We ran LDA+U on tetragonal potassium cobalt oxide (KCoO2) (P4/nmm, #129) (+1% (001) biaxial strain) (remark: not the ground state) and found that its net spin moment is 1.00 Bohr magnetons per atom.

We ran optB88-vdW+U on orthorhombic magnesium iron oxide (MgFeO4) (Pnc2, #30) and found that its net spin moment is 0.34 Bohr magnetons per atom.

When TiPt2Se4Te2 (P-3m1) (-1% uniaxial strain along [11-20]) is calculated with v2-sregTM, the net spin moment is 0.02 Bohr magnetons per atom.

We ran r2SCAN on VFeO3 (R3) and found that its net spin moment is 0.39 Bohr magnetons per atom. As measured, VFeO3 (phase not stated) has a saturation moment per atom of 0.03 μB (4.2 K, at 11 kG, weak net moment, vibrating coil magnetometer).

When monoclinic NiC2N2SeS (Cm, #8) (-1.5% uniaxial deformation along [010]) is calculated with TASK, the net spin moment is 0.29 Bohr magnetons per atom.

When tetragonal FeNi2Cu intermetallic (P4/mmm, #123) (at the lattice parameters of FePd2Cu) is calculated with PBEsol, the net spin moment is 0.99 Bohr magnetons per atom.

We ran r2SCAN on TiFeCoSi (F-43m) (-0.75% biaxial strain in the (001) plane) and found that its net spin moment is 0.25 Bohr magnetons per atom. Experimentally, unstrained TiFeCoSi (F-43m) has a saturation moment per atom of 0.3108 μB (magnetometry).

When tetragonal Ti4WCu3 intermetallic (P4/mmm, #123) (at the lattice parameters of Ti4WZn3) is calculated with TPSS, the net spin moment is 0.26 Bohr magnetons per atom.

We ran rVV10 on trigonal MnSF (P3m1, #156) (remark: not the ground state) and found that its net spin moment is 1.33 Bohr magnetons per atom.

When trigonal hafnium vanadium phosphide (Hf3VP4) (P3m1, #156) (at the lattice parameters of Hf3TiP4) is calculated with TM, the net spin moment is 0.10 Bohr magnetons per atom.

When CoIr3Pt8 (C2/m) is calculated with HISS, the net spin moment is 0.91 Bohr magnetons per atom.

We ran TASK on Rh2Cu3 (I4/mmm) (at 8 GPa) (remark: doubtful) and found that its net spin moment is 0.32 Bohr magnetons per atom.

We ran rVV10+SOC on trigonal V2ZrS4Se2 (P-3m1, #164) (-2.25% (0001) biaxial strain) and found that its net spin moment is 0.22 Bohr magnetons per atom.

When trigonal RuPt3Ni2 intermetallic (P3m1, #156) is calculated with HSE06, the net spin moment is 0.98 Bohr magnetons per atom.

We ran WC on cubic ScTiMn4 intermetallic (F-43m, #216) and found that its net spin moment is 0.19 Bohr magnetons per atom.

When tetrataenite (FeNi) is calculated with vdW-DF2, the net spin moment is 1.62 Bohr magnetons per atom. Experimentally, Fe0.5Ni0.5 (alloy, Fm-3m) has a saturation moment per atom of 1.56 μB (single crystal, 300 K, disordered, volume magnetization).

When orthorhombic W2Cr3Fe intermetallic (Amm2, #38) (at the lattice parameters of W2Cr3Mo) is calculated with LDA, the net spin moment is 0.33 Bohr magnetons per atom.

When rhombohedral gold chromium sulfide (AuCrS2) (R-3m, #166) is calculated with r2SCAN, the net spin moment is 0.00 Bohr magnetons per atom.

We ran PBEsol on tetragonal iron antimonide (Fe2Sb) (P4/nmm, #129) and found that its net spin moment is 1.46 Bohr magnetons per atom.

We ran r2SCAN on monoclinic Mg3Pt6CoNi2 intermetallic (C2/m, #12) and found that its net spin moment is 0.38 Bohr magnetons per atom.

We ran PBEsol on orthorhombic BiFe2SbO8 (Immm, #71) (uniaxial strain ∥ [100]: +2.4%, transverse dimensions constant) and found that its net spin moment is 0.00 Bohr magnetons per atom.

When tetragonal VMn2Zn intermetallic (P4/mmm, #123) is calculated with mBEEF (remark: doubtful), the net spin moment is 1.11 Bohr magnetons per atom.

When NiIr2 (P-3m1) (on the lattice of RuIr2) is calculated with r2SCAN, the net spin moment is 0.27 Bohr magnetons per atom.

We ran LDA on trigonal Ni9CdIn2 intermetallic (P-3m1, #164) and found that its net spin moment is 0.21 Bohr magnetons per atom.

When cubic iron iridium nitride (Fe3IrN) (Pm-3m, #221) is calculated with rev-vdW-DF2, the net spin moment is 1.52 Bohr magnetons per atom.

When SrMnF6 (R-3m) is calculated with HSE06, the net spin moment is 0.38 Bohr magnetons per atom.

We ran OFR2 on AlB2-type MnB2 (P6/mmm, #191) and found that its net spin moment is 0.00 Bohr magnetons per atom. Measurements on MnB2 (P6/mmm) find a saturation moment per atom of 0.19 μB (per Mn atom, corrected for Mn3B4 impurity).

When rhombohedral lanthanum indium iron oxide (La2InFeO6) (R-3, #148) is calculated with LDA (remark: not the ground state), the net spin moment is 0.50 Bohr magnetons per atom.

We ran HSE06 on orthorhombic WRuCoNi intermetallic (Pmmm, #47) (+1% (001) biaxial strain) and found that its net spin moment is 0.45 Bohr magnetons per atom.

When FeIr3 (P4/mmm) (+2.4% biaxial strain in the (110) plane) is calculated with TM, the net spin moment is 0.00 Bohr magnetons per atom.

When tetragonal barium chromium oxide (Ba2CrO4) (I4/mmm, #139) is calculated with PBEsol+SOC, the net spin moment is 0.29 Bohr magnetons per atom.

When MnPtCu2 (I4/mmm) (+4.5% uniaxial strain along [110], other dimensions held) is calculated with r2SCAN, the net spin moment is 1.10 Bohr magnetons per atom.